Calculated properties

We ran PBEsol on Mg2Si (Fm-3m, no. 225) (-2% biaxial strain in the (111) plane) and found that its cell volume per atom is 20.4 Å^3/atom. Measurements on unstrained Mg2Si (Fm-3m) find a volume of 21.22 Å³/atom (diffraction).
When Sn4SSeTe2 (R-3m, no. 166) is calculated with r2SCAN, the cell volume per atom is 28.9 Å^3/atom.